DFT results

At the GGA-PBEsol level, CdBaS$_2$O$_8$ (R-3) (on the lattice of BaMnS2O8) shows a calculated band gap E$_g$ of 4.69 eV.

According to evGW0@r2SCAN, MgGa2SiAs4 (C2) has a calculated band gap E$_g$ of 1.42 eV.

According to HSE06 hybrid DFT, Al$_2$LuYO$_6$ (P-3m1) (+2% uniaxial strain along [1-100], other dimensions held) has a calculated band gap E$_g$ of 5.17 eV.

At the HSE06 hybrid DFT level, PtLa$_4$SeS$_2$ (P2/m) shows a calculated band gap E$_g$ of 0.00 eV.

At the HSEsol level, a sheet of Ag2BrI shows a calculated band gap E$_g$ of 2.77 eV.

According to PBEsol0, Al$_7$As$_4$Sb$_3$ (R3) has a calculated band gap E$_g$ of 2.44 eV. Experiment gives Al7As4Sb3 (alloy, F-43m) a band gap of 1.64 eV (film, photocurrent spectrum).

According to GW (G0W0@PBEsol), ordered Hf$_{0.8}$Zr$_{0.2}$S$_2$ (C2/m) has a calculated band gap E$_g$ of 1.79 eV.

According to TASK, PtS$_2$Cl$_6$ (P-1) (at 4 GPa) has a calculated band gap E$_g$ of 2.26 eV.